Computed values

1. AlB3N4 (Pmm2, #25), at 4.5 GPa: rev-vdW-DF2 volume 9 Å³/atom
2. TiTaVSi6 (P2, #3), +2% biaxial strain in the (100) plane: PET-MAD-S 1.6 (machine-learned potential) volume 14 Å³/atom
3. KInP2S7 (C2, #5): MACE-MPA-0 (machine-learned potential) volume 26 Å³/atom; vs experimental value: volume = 24.74 Å³/atom (diffraction)
4. ThAu2 (P6/mmm), at 3 GPa: GGA-PBEsol volume 21 Å³/atom; vs experimental value: ThAu2 (P6/mmm) at ambient pressure: volume = 22.06 Å³/atom (diffraction)
5. ZrRuCo5Ge6 (Cmm2, #35): PET-OMat-S (machine-learned potential) volume 14 Å³/atom
6. PbSnS2 (R-3m, #166): GGA-PBEsol volume 26 Å³/atom
7. SiGe7 (P3m1, #156): PET-OMAD-S (machine-learned potential) volume 22 Å³/atom
8. AgAsO2 (C2, #5), +1.5% uniaxial strain along [001]: PW91 volume 18 Å³/atom
9. Ge3C (P-4m2, #115): MACE-MPA-0 (machine-learned potential) (remark: doubtful: it relaxed to a cell whose proportions differ from the given one's by over 8%) volume 17 Å³/atom
10. RuCo2NiSi8 (R3m): GFN1-xTB (tight binding) volume 15 Å³/atom
11. tin carbide (P6_3mc, #186), at 4 GPa: r²SCAN volume 16 Å³/atom
12. ScB5N6 (R32), at 1.5 GPa: PBE+D3(BJ) volume 9 Å³/atom
13. cubic strontium titanate: GGA-PBEsol volume 12 Å³/atom; vs experimental value: volume = 11.85 Å³/atom (diffraction)
14. SnSiO4 (Cmmm, #65), +1.5% biaxial strain in the (001) plane: PBEsol+D3(BJ) volume 10 Å³/atom
15. BST50 (P4/mmm, #123): SevenNet-0+D3(BJ) (machine-learned potential) volume 12 Å³/atom
16. RuNiAl2 (Cmmm, #65): PET-MAD-S 1.6 (machine-learned potential) volume 13 Å³/atom